According to HSE06 hybrid DFT, Zr2PtPdGa2 [P-6m2, hexagonal] has a DOS near E_F (about ±0.4 eV) of 0.519 states/eV per atom. At the BEEF-vdW level, a neutral vacancy on the H sublattice (14-fold site) in EuMg2H6 [P4/mmm, tetragonal] (calculated in a cell of 36 atoms) shows a largest atomic spin magnetic moment of 6.665 μ_B. According to GGA-PBEsol, the Y2Sb(001) surface [Pnma, orthorhombic] (14.4-Å-thick slab) has a DOS near E_F (about ±0.2 eV) of 1.317 states/eV per atom. At the HSE06 hybrid DFT level, the Mg2Sc2Cu(110) surface [I4/mmm, tetragonal] (6.9-Å-thick slab) (remark: doubtful: it includes the strain energy of another functional's geometry) shows a surface energy per unit area of 1.15 J m⁻². At the r²SCAN+D3(BJ) level, Sb replacing S (site 1 of 2) in a sheet of TiS2I2 (site fraction 1/12) (remark: doubtful) shows an E_vac − E_VBM of 5.42 eV. According to r²SCAN+SOC, Ba4Bi2S [C2/m, monoclinic] (remark: doubtful: it includes the strain energy of another functional's geometry) has a formation enthalpy of -1.43 eV/atom. According to HSE06 hybrid DFT, neutral B on the Al site in Nb4AlB [P4/mcc, tetragonal] (calculated in a cell of 24 atoms) has a DOS near E_F (about ±0.4 eV) of 0.452 states/eV per atom. At the GGA-PBEsol level, ScTiTaO6 [P42nm, tetragonal] shows a K_0 of 216 GPa. At the HSEsol level, the (110) surface of Sc4PS4 [I4/m] (11.5 Å film) shows a theoretical energy band gap of 0.00 eV. According to GGA-PBEsol, Sc2InAl2N5 [Imm2, orthorhombic] has a mean atomic volume of 10.4 A^3/atom. According to r2SCAN meta-GGA, Ag replacing Pd in La2CoPdC [P4/mmm, tetragonal] (site fraction 1/6) has a substitution energy E_sub of 0.86 eV. At the HSE06+D3 level, HfZr2TiS8 [P2] shows an avg. interlayer spacing of 5.969 Å. According to r2SCAN meta-GGA, the AuSn4Sb2(110) surface [C2/m, monoclinic] (7.9-Å-thick slab) has a workfunction of 4.59 eV. At the r2SCAN meta-GGA level, Si substituting for Ga (site 2 of 3) in In4Ga3BP8 [P2] (1 in 6) shows a cell parameter a of 5.567 Å, a unit cell dimension b of 10.98 Å, a lattice parameter c of 5.618 Å, a mean dopant-site bond length (CN = 4) of 2.292 Å and a per-atom volume change ΔV/V_0 of -0.357 %. According to vdW-DF2, MgYNi2Ga2 [P-3m1] (remark: doubtful: it includes the strain energy of another functional's geometry) has a formation enthalpy of -0.43 eV/atom. According to r²SCAN+SOC, Cs2PdS2 [Immm] (remark: doubtful) has an average electron effective mass of 1.46 m_0. At the GGA-PBEsol level, Sc3Hf9Al22Ga2 [P1] (far pair) (remark: doubtful: the reference from which the result counts may be unsound) shows a pair interaction energy (negative = attractive) of -0.071 eV. According to r2SCAN meta-GGA, a (001) slab of Y3Cu2Zn4 (ca. 8 Å thick, in the ordered crystal's own setting, outermost Y sites occupied by La) has a workfunction of 3.13 eV. According to HSE06 hybrid DFT, the CoPd3(100) surface [I4/mmm, tetragonal] (7.6-Å-thick slab) has a workfunction of 4.72 eV. At the r2SCAN meta-GGA level, the RhCoPt2(11-20) surface [R-3m, rhombohedral] (8.1-Å-thick slab) (remark: doubtful) shows a workfunction of 4.80 eV. At the GGA-PBEsol level, neutral Cu at an interstitial site in CaMg2S3 [P-3m1, trigonal] (calculated in a cell of 24 atoms) (remark: doubtful) shows a net μ_spin per cell of 0.437 μ_B and a largest atomic spin magnetic moment of 0.036 μ_B. At the GGA-PBEsol level, Y replacing Ca in CaO2 [C2/c, monoclinic] (x_Y = 25%) shows a theoretical E_LUMO − E_HOMO of 0.000 eV. According to DD-r²SCANH, Pb replacing Sc (site 2 of 2) in YSc4In2N7 [C2/m, monoclinic] (site fraction 1/8) has a theoretical widest band gap in the vicinity of the Fermi level of 1.015 eV, a theoretical E_LUMO − E_HOMO of 0.720 eV, a net μ_spin per cell of 1 μ_B and a largest atomic spin magnetic moment of 0.199 μ_B. According to GGA-PBEsol, Fe replacing Sn in IrSn [P-3m1, trigonal] (site fraction 1/18) (remark: doubtful) has a substitution energy E_sub of 2.34 eV. In the lab, undoped InGaZnO4 (R-3m) shows a band gap of 3.27 eV (powder, optical gap). According to RS-DDH, neutral S at an interstitial site in InGaZnO4 [R3m, rhombohedral] (calculated in a cell of 28 atoms) has a theoretical widest band gap in the vicinity of the Fermi level of 2.701 eV and a theoretical E_LUMO − E_HOMO of 2.701 eV. According to HISS, Bi replacing Ti in D019 Ti3In (site fraction 1/18) (remark: doubtful: the average over energy may be far from the value at the Fermi level itself, and can even change the other way) has a DOS near E_F (about ±0.4 eV) of 0.641 states/eV per atom. As measured, BaTiO3 (P4mm) has a band gap of 3.2 eV (undoped). According to MS-B86bl, Pt substituting for Ti (site 1 of 2) in BaTiO3 [C2221] (1 in 6) has a theoretical widest band gap in the vicinity of the Fermi level of 1.995 eV and a theoretical E_LUMO − E_HOMO of 1.995 eV. At the r2SCAN meta-GGA level, the YHf5N6(010) surface [C2/m, monoclinic] (9.6-Å-thick slab) shows a workfunction of 3.35 eV. At the r²SCAN+D3(BJ) level, an ultrathin sheet of AlPSe3 [R3, rhombohedral] (1 monolayer) (remark: doubtful) shows an E_vac − E_VBM of 4.73 eV. At the HSE06 hybrid DFT level, the MoSi2-type OsAl2(001) surface (16.6-Å-thick slab) shows a theoretical energy band gap of 0.00 eV. At the r2SCAN meta-GGA level, Mg replacing Ag in Pd4AgZn5 [P4/mmm, tetragonal] (site fraction 1/4) shows a DOS near E_F (about ±0.4 eV) of 0.261 states/eV per atom. At the GGA-PBEsol level, a (001) film of CsAuTe (about 14 Å thick, with K for the outermost Cs) shows an E_vac − E_VBM of 3.96 eV.